{"formula": "Ti2Nb6C4AsP3", "sg": "Cm", "xc": "PBEsol+DMFT", "maximum dynamically screened moment of a d shell in the paramagnetic state [μB]": 0.076, "largest instantaneous d-shell moment m_inst [μB]": 1.689, "ratio of the quasiparticle effective mass to the band mass": 1.076}
{"formula": "Ca2Al2O5", "sg": "Ima2", "case": "at 4 GPa", "xc": "DFT (PBEsol)", "volume per atom [Å3/atom]": 11.0}
{"formula": "cubic CoPt₇", "sg": "Fm3̄m", "xc": "r2SCAN meta-GGA", "incompressibility [GPa]": 257}
{"formula": "tetragonal Cs₃NbO₈", "sg": "I4̄2m", "xc": "MACE-MPA-0 (machine-learned potential)", "minimum optical phonon frequency ω_min at the Γ point (imaginary modes negative) [cm^-1]": 49.48}
{"formula": "hexagonal V₂CSb", "sg": "P6₃/mmc", "xc": "PET-OMat-S (machine-learned potential)", "remark": "without LO-TO splitting", "highest phonon wavenumber at q = 0 (without LO–TO splitting) [cm^-1]": 622}
{"formula": "orthorhombic Cd₂Hg₃S₂Te₃", "sg": "Imm2", "case": "at 3 GPa", "xc": "r2SCAN meta-GGA", "lattice constant a [angstrom]": 4.080, "b lattice parameter [angstrom]": 5.757, "lattice parameter c [angstrom]": 20.70, "density ρ [g/cc]": 8.698, "average nearest-neighbor distance ⟨dNN⟩ [angstrom]": 2.797, "shortest Hg nearest-neighbour distance [angstrom]": 2.729}
{"formula": "triclinic C₁₀H₂₂MnN₄O₁₆P₄", "sg": "P1̄", "case": "at 7.5 GPa", "xc": "r²SCAN+rVV10", "volume per atom [Å3/atom]": 7.6, "experimental value": "C10H22MnN4O16P4 (P-1) at ambient pressure: volume 9.59 Å³/atom (291 K, diffraction)"}
{"formula": "orthorhombic Ba₃BiAs₄", "sg": "Immm", "xc": "rVV10", "remark": "without LO-TO splitting", "highest phonon wavenumber at q = 0 (without LO–TO splitting) [cm^-1]": 218}
{"formula": "orthorhombic Sr₂Co₂CuO₅", "sg": "Amm2", "xc": "PET-OMat-S (machine-learned potential)", "remark": "without LO-TO splitting", "highest phonon wavenumber at q = 0 (without LO–TO splitting) [cm^-1]": 540}
{"formula": "rhombohedral CdCrF₆", "sg": "R3̄", "xc": "HSE06 hybrid DFT", "largest single-site spin moment (m_max) [μB]": 1.734}
{"formula": "Ce2CoNiN", "sg": "P4/mmm", "xc": "DFT-LDA", "total magnetic moment per atom [μ_B/atom]": 0.00}
{"formula": "monoclinic Sc₄AsSe₄", "sg": "C2/m", "xc": "DFT (PBEsol)", "remark": "without LO-TO splitting", "highest phonon wavenumber at q = 0 (without LO–TO splitting) [cm^-1]": 271}
{"formula": "rhombohedral Cu₄ZnGa₃", "sg": "R3̄m", "case": "on the lattice of Co4ZnGa3", "xc": "r2SCAN meta-GGA", "average nearest-neighbor distance ⟨dNN⟩ [angstrom]": 2.442, "average first-shell bond length around the Cu site [angstrom]": 2.562}
{"formula": "Nb3Ru4In", "sg": "R-3m", "case": "+1.5% biaxial strain in the (0001) plane", "xc": "r2SCAN meta-GGA", "lattice constant a [angstrom]": 4.539, "lattice parameter c [angstrom]": 21.71, "density ρ [g/cc]": 10.26, "average nearest-neighbor distance ⟨dNN⟩ [angstrom]": 2.661, "shortest Nb nearest-neighbour distance [angstrom]": 2.626, "d_max from Nb to its first coordination shell [angstrom]": 3.203}
{"formula": "monoclinic WMo₂S₂Se₄", "sg": "Cm", "case": "-1.2% biaxial strain in the (001) plane", "xc": "GFN1-xTB (tight binding)", "remark": "doubtful: it relaxed to a cell whose proportions differ from the given one's by over 8%", "energy difference ΔE with respect to the unstrained lattice [meV atom⁻¹]": 1.807, "average in-plane normal stress (+ tensile, − compressive) [GPa]": -1.365}
{"formula": "rhombohedral LiLu₂FeO₆", "sg": "R3̄", "case": "spins parallel", "xc": "DFT (PBEsol)", "lattice constant a [angstrom]": 5.331, "lattice parameter c [angstrom]": 12.25, "density ρ [g/cc]": 8.404, "average nearest-neighbor distance ⟨dNN⟩ [angstrom]": 1.918}
{"formula": "monoclinic NaLiV₂Se₃S", "sg": "C2/m", "case": "-1.5% biaxial strain in the (001) plane", "xc": "r2SCAN meta-GGA", "volume per atom [Å3/atom]": 16.9}
{"formula": "tetragonal Ni₅SnP", "sg": "P4/mmm", "xc": "SevenNet-l3i5 (machine-learned potential)", "minimum optical phonon frequency ω_min at the Γ point (imaginary modes negative) [cm^-1]": 120.8}
{"formula": "cubic UAl₃", "sg": "Pm3̄m", "xc": "HSEsol", "remark": "not the ground state", "calculated energy gap [eV]": 0.00, "experimental value": "band gap 0 eV (a metal, no gap)"}
{"formula": "tetragonal CdInAlSe₄", "sg": "I4̄", "xc": "SevenNet-0 (machine-learned potential)", "ΔHf [eV/atom]": -0.72}
{"formula": "tetragonal Co₂WAl₂", "sg": "I4/mmm", "xc": "DFT-LDA", "ΔHf [eV/atom]": 0.22}
{"formula": "trigonal In₃AlNSb₃", "sg": "P3m1", "xc": "HSE06 hybrid DFT", "ΔHf [eV/atom]": 0.12}
{"formula": "rhombohedral Sn₃CuAu₂", "sg": "R3̄c", "xc": "HSE06 hybrid DFT", "volume per atom [Å3/atom]": 21.7}
{"formula": "orthorhombic Ti₄Pt₂Si₃Ge", "sg": "Amm2", "xc": "LAK", "remark": "doubtful: it includes the strain energy of another functional's geometry", "ΔHf [eV/atom]": -0.81}
{"formula": "tetragonal V₄Co₅Sb₅", "sg": "I4̄", "case": "+2% biaxial strain in the (100) plane", "xc": "WC", "calculated lowest direct bandgap [eV]": 0.799}
{"formula": "C4H5N3O2", "sg": "P1", "case": "-1% uniaxial strain along [010]", "xc": "HSE06+D3", "d_max from C to its first coordination shell [angstrom]": 1.411, "average strain perpendicular to the loading direction [%]": 0.149}
{"formula": "Ga3B2P2Sb3", "sg": "I-4m2", "xc": "HSE06 hybrid DFT", "remark": "doubtful", "calculated lowest direct bandgap [eV]": 0.322}
{"formula": "PtAg3", "sg": "Pm-3m", "xc": "HSE06 hybrid DFT", "average band velocity magnitude at EF [10⁵ m/s]": 11.55}
{"formula": "Zr2InN", "sg": "P63/mmc", "xc": "HSE06 hybrid DFT", "volume per atom [Å3/atom]": 17.3}
{"formula": "rhombohedral Mg₂Sn₅S₅Se₂", "sg": "R3m", "xc": "PET-OMAD-S (machine-learned potential)", "incompressibility [GPa]": 60}
{"formula": "triclinic Li₄H₁₆As₃PC₄O₁₂", "sg": "P1", "xc": "r²SCAN+D3(BJ)", "remark": "doubtful: the cell isn't fully relaxed", "volume per atom [Å3/atom]": 10.2}
{"formula": "1T-TiS₂", "case": "+2% uniaxial strain along [0001], other dimensions held", "xc": "rev-vdW-DF2", "mean density of states in a window of roughly ±0.2 eV centred on EF [states/eV per atom]": 0.171, "average band velocity magnitude at EF [10⁵ m/s]": 2.897, "energy difference ΔE with respect to the unstrained lattice [meV atom⁻¹]": 0.411, "tension-positive uniaxial stress [GPa]": 0.702}